PBEsol predicts that Cu3AsS4 (P-43m) has an atomic volume of 17.9 Å^3/atom. Measurements on Cu3AsS4 (Pmn21) find a volume of 18.27 Å³/atom (diffraction).
rev-vdW-DF2 gives CaPbCl4 (C2/m) an atomic volume of 29.2 Å^3/atom.
HSE06+D3 predicts that C6N4 (P21/c) (at 6 GPa) has a lattice parameter a of 6.418 Å, a length of lattice vector b of 5.643 Å, a lattice constant c of 8.769 Å, a mass per unit volume of 1.775 g/cm3, a mean nearest-neighbor separation of 1.189 Å and a minimum first-shell distance around N of 1.149 Å. Experiment gives C6N4 (P21/c) b = 6.214 Å (295 K, diffraction, on the paper's own axes).
r2SCAN predicts that Sr4CuAg3Zn2 (Cm) (+2% biaxial strain in the (001) plane, other dimensions held) has a calculated energy band gap of 0.00 eV.
PBEsol gives IrGe (Pnma) a ΔEf of -0.33 eV atom⁻¹. In experiments on it, the formation enthalpy is -66.2 kJ/mol (by direct synthesis calorimetry).
HSE06 gives Ba3CdO4 (Amm2) an atomic volume of 20.1 Å^3/atom.
LDA predicts that C5H12O4 (I-4) (at 8 GPa) has a hole eff. mass (directional harmonic avg.) of 1.843 m_e.
r2SCAN gives ZrTa3Pt2Ge4 (Cm) (-1% uniaxial strain along [001]) a lattice parameter a of 10.54 Å, a length of lattice vector b of 3.731 Å, a lattice constant c of 9.632 Å, a mass per unit volume of 13.00 g/cm3, a mean nearest-neighbor separation of 2.548 Å and a minimum first-shell distance around Ge of 2.394 Å.
BEEF-vdW predicts that FrAgCu2S2 (C2/m) has a ΔEf of -0.57 eV atom⁻¹.
HSE06 predicts that Ag3TlZrS4 (P-43m) (on the lattice of Ag3TlTiS4) has a calculated energy band gap of 2.93 eV.
r2SCAN+D3(BJ) predicts that C7H7ClO4 (P-1) (at 0.5 GPa) (remark: doubtful: two programs disagree under rVV10) has a hole eff. mass (directional harmonic avg.) of 4.402 m_e.
r2SCAN gives orthorhombic BaSi2 (+1.5% biaxial strain in the (010) plane) a calculated smallest direct gap of 1.201 eV. When BaSi2 (Pnma) is measured, the smallest direct gap is 1.39 eV (film, 500 nm, 295 K, direct absorption edge from photocurrent spectrum).
PET-MAD-S 1.6 (machine-learned potential) predicts that Chevrel-phase Mo3Te4 (+2% uniaxial strain along [0001]) has an atomic volume of 26.4 Å^3/atom. In experiments on unstrained Mo3Te4 (R-3), the volume is 24.94 Å³/atom (293 K, diffraction).
r2SCAN predicts that Zr3Ti3CN2 (P31m) has an atomic volume of 14.7 Å^3/atom.
LDA predicts that AgSbTe2 (Cmmm) (remark: doubtful: it includes the strain energy of another functional's geometry) has a ΔE (vs. Amm2 phase) of 12.26 meV per atom.
r2SCAN predicts that Rb3SiTe3 (C2/m) (on the lattice of K3SiTe3) has a Debye temperature derived from elastic moduli of 158.0 K.
WC predicts that orthorhombic LaTaO4 has a calculated smallest direct gap of 3.418 eV.
r2SCAN+D3(BJ) gives C2H2Cl4 (P21/c) (at 2 GPa) an atomic volume of 15.6 Å^3/atom.
r2SCAN predicts that HfTa2CrC3 (R3m) (remark: doubtful: a missing or small moment may come from starting with too little spin, or none) has a mass per unit volume of 12.51 g/cm3, a mean nearest-neighbor separation of 2.152 Å, a lattice parameter a of 3.124 Å, a lattice constant c of 29.60 Å and a mean distance d_avg of the 3 nearest atoms from the Cr site of 1.973 Å.
DD-RSH-CAM predicts that SrCu2O2 (I41/amd) (+1.5% biaxial strain in the (110) plane) has a calculated energy band gap of 3.93 eV. Measurements on SrCu2O2 (I41/amd) find a band gap of 3.2 eV (p-type).
AM05 predicts that MgZnMo2As4 (P-3m1) has a calculated energy band gap of 0.00 eV.
PBEsol gives Y4Cu2ZnGa (R-3m) a B0 of 73 GPa.
SCAN gives r-BN (+4.5% shear strain between [1-100] and [11-20]) a CBM effective mass of 0.48 m_e.
PBEsol gives Fe3Co2 (P-3m1) a N(E) within ~0.2 eV of EF of 0.674 states/eV per atom, a spin polarization near EF of -53.34 % and a highest spin moment of any atom of 2.724 μB.
LDA gives K2NiF4-type Ca2GeO4 a hole eff. mass (directional harmonic avg.) of 1.193 m_e.
BLYP predicts that CoGaGe (P4/nmm) has a net spin moment of 0.16 μ_B/atom.
HSE06+D3 gives N (C2/m) (at 1.5 GPa) an atomic volume of 17.4 Å^3/atom.
MACE-MPA-0 (machine-learned potential) predicts that MnFe2Si (Fm-3m) (+1.5% biaxial strain in the (001) plane) has an atomic volume of 11.0 Å^3/atom. As measured, unstrained MnFe2Si (Fm-3m) has a volume of 10.92 Å³/atom (diffraction).
r2SCAN+rVV10 gives Sn4S6TeSe (Pm) (remark: doubtful: it includes the strain energy of another functional's geometry) a ΔEf of -0.37 eV atom⁻¹.
WC predicts that HgTl2PbBr4 (C2/m) (-0.5% biaxial strain in the (100) plane) has a hole eff. mass (directional harmonic avg.) of 0.470 m_e.
HSE06 gives Ba3Ca2Nb4O15 (P3m1) (on the lattice of Ba3Sr2Nb4O15) a calculated energy band gap of 4.09 eV.
PBEsol+DMFT gives Rb3NbSe3Te (Cm) (Cm order with 53% unlike pairs) a maximum PM-phase persistent d-shell moment of 0.000 μB and a max. d-shell μ_inst of 1.672 μB.